DFT results

[HSE06@PBE] SnZrS3Se (P3m1, no. 156), [1-100] axis strained uniaxially by +1.5%: calculated lowest direct band-gap energy E_dir = 2.123 eV
[HSE06@PBE] MgZnO2 (P3m1), +1% biaxial strain in the (10-10) plane: calculated lowest direct band-gap energy E_dir = 3.382 eV; vs experiment: MgZnO2 (alloy, P63mc): band gap = 4.5 eV (film)
[PBE+SOC] RbGeI3 (Pm-3m): calculated lowest direct band-gap energy E_dir = 0.359 eV
[PBE+D3(BJ)] SrCa3Zn2As4 (Amm2): calculated lowest direct band-gap energy E_dir = 0.224 eV